We ran PBE on rhombohedral MnCoSn2O6 (space group R3) and found that its magnetization M is 0.19 Bohr magnetons per atom.

We ran r2SCAN on bcc Fe and found that its magnetization M is 2.67 Bohr magnetons per atom. Measurements on Fe (Im-3m) find a saturation moment per atom of 2.219 μB (bcc, extrapolated to 0 K).

When monoclinic MoCr3O8 (space group P2/m) (under uniaxial strain of -1.6% in the [001] direction) is calculated with PBE, the magnetization M is 0.59 Bohr magnetons per atom.

When tetragonal RuCoSnAl (space group P4mm) (under biaxial strain of +2% in the (001) plane, other dimensions fixed) is calculated with PBEsol, the magnetization M is 0.09 Bohr magnetons per atom.

When a 2D slab of WVS2Te2 (-1.5% in-plane biaxial strain) is calculated with PBE, the magnetization M is 0.08 Bohr magnetons per atom.

When tetragonal CoPt2Ni9 (space group P4/mmm) is calculated with PBEsol, the magnetization M is 0.67 Bohr magnetons per atom.

When CuZnO2 (space group Pmc21) is calculated with PBE, the magnetization M is 0.24 Bohr magnetons per atom.

When a 2D slab of MnSe (with the lattice vectors of FeSe) is calculated with PBE, the magnetization M is 0.71 Bohr magnetons per atom.

When tetragonal Pt3Fe (space group P4/mmm) ((001) biaxial strain, ε = +1.2%) is calculated with PW91, the magnetization M is 0.00 Bohr magnetons per atom. When unstrained Fe0.25Pt0.75 (alloy, Fm-3m) is measured, the saturation moment per atom is 0.94 μB (4.2 K, magnetization).

We ran PBEsol on tetragonal BaTi2Sb2S (space group P4/mmm) and found that its magnetization M is 0.28 Bohr magnetons per atom.

When CuH4NiO4 (space group P-1) is calculated with LDA, the magnetization M is 0.20 Bohr magnetons per atom.

When CdCo2SiO5 (space group P4/nmm) is calculated with r2SCAN, the magnetization M is 0.00 Bohr magnetons per atom.

When orthorhombic GdCoNi4 (space group Cmmm) (+1.5% uniaxial deformation along [100], cell otherwise fixed) is calculated with WC, the magnetization M is 1.62 Bohr magnetons per atom.

We ran LDA+U on BiFeO3 (space group P4mm) (+1.6% biaxial strain in the (001) plane, other dimensions held) and found that its magnetization M is 0.00 Bohr magnetons per atom. Experimentally, BiFeO3 (perovskite) has a saturation moment per atom of 0.01 μB (in a saturating field, 5 K, weak ferromagnetism of canted antiferromagnet, epitaxial film, SQUID magnetometry).

When hexagonal LaNi4Au (space group P-6m2) is calculated with optB88-vdW, the magnetization M is 0.15 Bohr magnetons per atom.

When orthorhombic Cu3Mn (space group Pmmm) ((001) biaxial strain, ε = -1.5%) is calculated with PBEsol, the magnetization M is 0.00 Bohr magnetons per atom.

We ran LDA on orthorhombic Na3FeO4 (space group Pmn21) ((001) biaxial strain, ε = +0.8%) and found that its magnetization M is 0.38 Bohr magnetons per atom.

When trigonal Li2MnN2 (space group P-3m1) (+1.5% uniaxial deformation along [1-100], cell otherwise fixed) is calculated with PBEsol, the magnetization M is 0.60 Bohr magnetons per atom.

We ran SCAN on tetragonal VRh2Sn (space group I4/mmm) ((001) biaxial strain, ε = +1%) and found that its magnetization M is 0.46 Bohr magnetons per atom.

We ran r2SCAN on tetragonal CaFeF4 (space group I4/mcm) and found that its magnetization M is 0.67 Bohr magnetons per atom.

When monoclinic Fe3PdNi2 (space group C2/m) ((001) biaxial strain, ε = -2%) is calculated with PBEsol, the magnetization M is 1.56 Bohr magnetons per atom.

When cubic Mn3PF12 (space group Im-3m) is calculated with r2SCAN, the magnetization M is 0.88 Bohr magnetons per atom.

We ran PBE+U on trigonal K3BiV2O8 (space group P-3m1) and found that its magnetization M is 0.00 Bohr magnetons per atom.

We ran LDA on trigonal Mn2PCl (space group P3m1) and found that its magnetization M is 0.08 Bohr magnetons per atom.

When tetragonal MoTiTe4 (space group P4/mmm) (under biaxial strain of +1.5% in the (001) plane, other dimensions fixed) is calculated with HSE06, the magnetization M is 0.53 Bohr magnetons per atom.

We ran PBE on monoclinic AgCd2FeTe4 (space group Cm) (under biaxial strain of +3% in the (001) plane, other dimensions fixed) and found that its magnetization M is 0.53 Bohr magnetons per atom.

We ran LDA on lacunar spinel Mo4AlS8 (space group F-43m) (remark: doubtful: the smearing may have much effect on the result) and found that its magnetization M is 0.00 Bohr magnetons per atom.

We ran PBEsol on tetragonal KScCo2O6 (space group P4/mmm) (with the lattice vectors of KYCo2O6) and found that its magnetization M is 0.30 Bohr magnetons per atom.

When monoclinic Ni4SiPd3 (space group Pm) (with the lattice vectors of Ni4SiGe3) is calculated with PBE, the magnetization M is 0.16 Bohr magnetons per atom.

We ran PBE on cubic Ti3Mo (space group Fm-3m) and found that its magnetization M is 0.53 Bohr magnetons per atom.

We ran PBE+U on rhombohedral AgCrS2 (space group R3m) ((0001) biaxial strain, ε = +1%) and found that its magnetization M is 0.75 Bohr magnetons per atom.

We ran LDA on Fe4Co5Pt (space group Cmmm) and found that its magnetization M is 1.92 Bohr magnetons per atom.